We ran DFT (PBEsol) on Pb2ZnBeAs4 (#121) and found that its formation energy per atom is 0.02 eV per atom.
We ran DFT (PBEsol) on ordered Cs0.5Rb0.5PF4 (#5) and found that its elastic Debye temperature θ_D is 143.8 K.
When Cd2SnTe3 (#40) is calculated with DFT (PBEsol), the K_0 is 52 GPa.
We ran TASK on ordered K0.5Na0.5CuSe (#164) and found that its calculated min. direct gap is 1.346 eV.
When Al5C3N (P63mc) (-1% uniaxial strain along [11-20]) is calculated with DFT (r2SCAN), the calculated E_g is 1.06 eV. As measured, unstrained Al5C3N (alloy, P63/mmc) has a band gap of 2.2 eV.
When Au2ZnSnTe4 (I-42m) (on the lattice of Ag2ZnSnTe4) is calculated with DFT (r2SCAN), the nearest-neighbor distance averaged over all atoms is 2.729 Å and the mean bond length between the Au site and its 4 nearest neighbours is 2.742 Å.
When PtTe (#166) (-1.2% uniaxial strain along [1-100]) is calculated with rVV10, the minimum optical phonon frequency ω_min at the Γ point (imaginary modes negative) is 80.43 cm-1.
We ran hybrid DFT (HSE06) on Hf2GeN (#194) (+1.2% biaxial strain in the (0001) plane) (remark: doubtful) and found that its energy relative to the unstrained structure is 3.494 meV atom⁻¹.
When SnCd (#221) is calculated with vdW-DF3-opt2 (remark: without LO-TO splitting), the highest phonon wavenumber at q = 0 (without LO–TO splitting) is 86 cm-1.
We ran hybrid DFT (HSE06) on AgRbBi2S4 (C2) and found that its density ρ is 4.822 g/cc, its nearest-neighbor distance averaged over all atoms is 2.588 Å, its lattice parameter a is 8.373 Å, its b lattice parameter is 10.03 Å, its c-axis lattice parameter is 7.089 Å and its interaxial angle β in the conventional cell is 121.2 °.
We ran SCAN0 on AlScO3 (#11) (-3% biaxial strain in the (100) plane) and found that its calculated E_g is 7.91 eV.
We ran MACE-MPA-0 (machine-learned potential) on ordered Ga0.2Al0.8P0.2Sb0.8 (#160) (+3% biaxial strain in the (0001) plane, other dimensions held) and found that its energy relative to the unstrained structure is 19.30 meV atom⁻¹ and its ⟨σ_∥⟩ (tension positive) is 3.441 GPa.
We ran GAM on ordered Hf1.5ZrTi0.5Sn (#69) and found that its volume per atom is 21.4 A^3/atom.
When HgMg2Ge (#225) is calculated with vdW-DF2, the formation energy per atom is -0.04 eV per atom.
We ran r²SCAN+SOC on Sn4GePb3 (#25) and found that its electronic DOS in a window of about ±0.2 eV centered on the Fermi energy is 0.144 states/eV per atom.
When Ag8B3C (#221) is calculated with hybrid DFT (HSE06), the electronic DOS in a window of about ±0.4 eV centered on the Fermi energy is 0.374 states/eV per atom.
We ran DFT (r2SCAN) on SnPd3 (#59) (remark: without LO-TO splitting) and found that its highest phonon wavenumber at q = 0 (without LO–TO splitting) is 202 cm-1.
When rock salt InN (#225) (+1.5% uniaxial strain along [110]) is calculated with hybrid DFT (HSE06) (remark: without LO-TO splitting), the highest phonon wavenumber at q = 0 (without LO–TO splitting) is 309 cm-1. Experiment gives InN (F-43m) a highest zone-centre phonon of 457 cm⁻¹ (film, Raman scattering).
We ran rigid-ion Morse (force field) on alpha-SrSiO3 (C2/c) (-1.6% biaxial strain in the (100) plane) and found that its energy relative to the unstrained structure is 2.779 meV atom⁻¹ and its ⟨σ_∥⟩ (tension positive) is -1.848 GPa.
We ran rev-vdW-DF2 on Ga2Ag3Ca (#65) and found that its electronic DOS in a window of about ±0.2 eV centered on the Fermi energy is 0.349 states/eV per atom.
We ran WC on ordered Ta0.5Nb0.5Al2 (#216) and found that its formation energy per atom is -0.21 eV per atom.
We ran rVV10 on Ag2TeBr6 (R-3) and found that its volume per atom is 29.6 A^3/atom.
When Fr2AgBiBr3Cl3 (Fmm2) is calculated with PET-MAD-S 1.6 (machine-learned potential), the formation energy per atom is -1.49 eV per atom.
When NbScSr2O6 (#12) (+3.6% shear strain between [001] and [010]) is calculated with DFT (PBEsol), the ε_s is 43.4.
We ran DFT (PBEsol) on CuLuO2 (#194) (remark: without LO-TO splitting) and found that its highest phonon wavenumber at q = 0 (without LO–TO splitting) is 738 cm-1.
When Al2Se3 (I41md) is calculated with DFT (PBEsol), the ε_s is 7.7.
We ran sX-LDA on rock salt SrO (#225) (+1.2% shear strain between [001] and [110]) (remark: without LO-TO splitting) and found that its highest phonon wavenumber at q = 0 (without LO–TO splitting) is 241 cm-1. Experimentally, unstrained SrO (Fm-3m) has a highest zone-centre phonon of 227 cm⁻¹ (infrared dielectric response).
When Mg2AuNi (P4/mmm) is calculated with DFT-LDA, the minimum optical phonon frequency ω_min at the Γ point (imaginary modes negative) is 87.84 cm-1.
We ran PET-OMat-S+D3(BJ) (machine-learned potential) on PbSi7C8 (#160) and found that its minimum optical phonon frequency ω_min at the Γ point (imaginary modes negative) is 55.47 cm-1, its average lattice thermal conductivity at 300 K is 116.9 W m-1 K-1, its phonon thermal conductivity κ_ph in the plane normal to c at 300 K is 161.9 W m-1 K-1, its κ_ph ∥ c at 300 K is 27.00 W m-1 K-1 and its κ_l,avg (300 K, no isotope scattering) is 128.5 W m-1 K-1.
When CsNaAg2Se2 (P-3m1) is calculated with LMBJ, the calculated min. direct gap is 1.378 eV.
When Al6GaAs7 (#119) is calculated with r²SCAN+rVV10, the volume per atom is 22.7 A^3/atom.
We ran r²SCANh on ordered Sc0.5In0.5N (#160) (+0.75% uniaxial strain along [0001]) and found that its calculated min. direct gap is 2.258 eV.